Computed values

According to HSE, CuRu3Si2 (P4/mmm) has a computed electronic band gap of 0.00 eV.
According to r²SCAN, Mg5S2SeTe2 (Cm) has a volume of 27.4 Å3/atom.
According to r²SCAN, Sr2PdAl3 (P-6m2) has a volume of 26.8 Å3/atom.
At the GGA-PBEsol level, SnNiRhHf (F-43m) shows an elastic stiffness c44 of 67.86 GPa, a Drude plasma energy ħω_p averaged over directions of 3.664 eV, a ⟨ρλ⟩ (orientational average) of 13.37 10⁻¹⁶ Ω m² and a Poisson's ratio (Voigt–Reuss–Hill average) of 0.410.
At the MACE-MPA-0 (machine-learned potential) level, PdNi (R-3m) shows a volume of 13.4 Å3/atom.
According to DFT-LDA, HgMgZnS2Se (Pm) (remark: doubtful: the gap is so narrow that the bands may be inverted) has a harmonic mean of the directional hole effective masses of 0.156 m_0.
At the GGA-PBEsol level, TiTaC (Cm) (same cell size and shape as TaVC) shows a room-temperature resistivity of 87.5 μΩ-cm.
As measured, ReO3 (Pm-3m) has a band gap of 0 eV (metallic, no gap). According to PBEsol+SOC, cubic ReO3 has a computed electronic band gap of 0.00 eV.
At the r²SCAN level, HfGeN2O (I4mm) (same cell size and shape as HfZrN2O) shows a DOS within ~0.2 eV of E_F of 0.060 states/eV per atom.
According to r²SCAN, In2AuPd (P4/mmm) (at p = 10 GPa) (remark: without LO-TO splitting) has a highest-frequency Γ mode without LO–TO splitting of 174 cm⁻¹.
According to r²SCAN, HfCo2Cu (P4/mmm) (on the lattice of HfRh2Cu) has a net magnetization of 0.23 μB per atom.
According to MS1, TiSi3C4 (Pmm2) ((001) in-plane biaxial strain of +1%, no out-of-plane cell relaxation) has a ΔE vs. the undeformed cell of 3.065 meV atom⁻¹ and an average in-plane stress (tensile positive) of 4.491 GPa.
At the DFT-LDA level, SnPb4Te5 (R-3m) (remark: doubtful: it includes the strain energy of another functional's geometry) shows a formation energy of -0.33 eV atom⁻¹.
At the DFT-LDA level, Zr2Pt2GeSn (R3m) shows a computed electronic band gap of 1.05 eV.
According to AM05, CoCN2 (P63/mmc) has a formation energy of 0.26 eV atom⁻¹.
As measured, unstrained Ga2MnS4 (C2/c) has a volume of 20.77 Å³/atom (diffraction). At the r2SCAN+rVV10 level, Ga2MnS4 (I-4) (-1.5% (001) biaxial strain) shows a volume of 21.1 Å3/atom.
According to PET-OMAD-S (machine-learned potential), Ta2ZrTiSi2 (I4mm) (remark: without LO-TO splitting) has a highest-frequency Γ mode without LO–TO splitting of 382 cm⁻¹.
At the r²SCAN level, Al3GaP3Sb (Cm) (uniaxial [010] strain of -3%) shows a volume of 22.1 Å3/atom.
According to r²SCAN, CaLaLiS3 (C2/m) has a harmonic mean of the directional hole effective masses of 1.441 m_0.
According to GGA-PBEsol, GaInNAs (P3m1) has a K_0 of 88 GPa.
According to HSEsol, GaIn2As3 (Cmc2_1) has a computed electronic band gap of 0.47 eV.
According to DFT-LDA, In2AgAuPd (P3m1) has a volume of 19.3 Å3/atom.
At the vdW-DF-cx level, Ti2Hf2GeSi (P4mm) shows a formation energy of -0.75 eV atom⁻¹.
At the rVV10 level, GaBiSe2Te (P2_1/m) (at p = 3 GPa) shows a volume of 26.9 Å3/atom.